Al2As7Ga2In3 (R3m, no. 160), -0.5% biaxial strain in the (0001) plane; DFT-PBEsol; cell length a: 4.116 Å; unit-cell parameter c: 71.23 Å; theoretical density: 5.063 g/cm3; average nearest-neighbor distance: 2.494 Å; distance from gallium to the closest atom in its first coordination shell: 2.445 Å; distance from Ga to its farthest first-shell neighbor: 2.500 Å
NiPS3 (C2/m, no. 12), +2% biaxial strain in the (001) plane; PBE+D3(BJ); cell length a: 5.862 Å; unit cell dimension b: 10.16 Å; unit-cell parameter c: 6.407 Å; theoretical density: 3.393 g/cm3; average nearest-neighbor distance: 2.128 Å; distance from phosphorus to the closest atom in its first coordination shell: 2.052 Å [measured: NiPS3 (C2/m): a = 5.808, b = 10.095, c = 6.63 Å (powder X-ray diffraction, on the paper's own axes)]
MoS3, sheet; DFT-PBE; cell length a: 4.429 Å; average nearest-neighbor distance: 2.194 Å; distance from sulfur to the closest atom in its first coordination shell: 2.113 Å; distance from S to its farthest first-shell neighbor: 2.847 Å
CaSnSr (Pnma, no. 62); DFT-PBE; cell length a: 8.459 Å; unit cell dimension b: 5.189 Å; unit-cell parameter c: 9.666 Å; theoretical density: 3.857 g/cm3; average nearest-neighbor distance: 3.302 Å [measured: a = 8.421, b = 5.168, c = 9.685 Å (single crystal, single-crystal X-ray diffraction, on the paper's own axes)]
AgCuPdSn (Pm), -2.4% biaxial strain in the (100) plane; DFT-r2SCAN; cell length a: 5.201 Å; unit cell dimension b: 4.412 Å; unit-cell parameter c: 5.601 Å; theoretical density: 10.25 g/cm3; average nearest-neighbor distance: 2.706 Å; distance from copper to the closest atom in its first coordination shell: 2.693 Å
FeIr3Sn4 (R3), +0.8% biaxial strain in the (0001) plane; DFT-PBEsol (remark: not the ground state); cell length a: 7.326 Å; unit-cell parameter c: 8.756 Å; theoretical density: 13.55 g/cm3; average nearest-neighbor distance: 2.663 Å; distance from iridium to the closest atom in its first coordination shell: 2.665 Å; distance from Ir to its farthest first-shell neighbor: 3.262 Å
AgGaS2 (Pmn21, no. 31); DFT-r2SCAN; cell length a: 3.855 Å; unit cell dimension b: 8.052 Å; unit-cell parameter c: 5.613 Å; theoretical density: 4.607 g/cm3; average nearest-neighbor distance: 2.295 Å; shortest Ag nearest-neighbor distance: 2.503 Å [measured: AgGaS2 (chalcopyrite, I-42d): density = 4.72 g/cm³ (X-ray)]
CdMgTe4Zn2 (Pm, no. 6); DFT-PBE; cell length a: 6.362 Å; unit cell dimension b: 4.493 Å; unit-cell parameter c: 9.044 Å; theoretical density: 4.997 g/cm3; average nearest-neighbor distance: 2.714 Å; β (conventional cell): 90.03 deg